Calculated properties

La3Al2O7 (I4/mmm, tetragonal) was studied in r2SCAN, where its volume equals 12.0 Å³ per atom.

Within r2SCAN, Li3BS3 (Pnma) is found to have a volume of 18.1 Å³ per atom. In experiments on it, the volume is 18.05 Å³/atom (293 K, diffraction).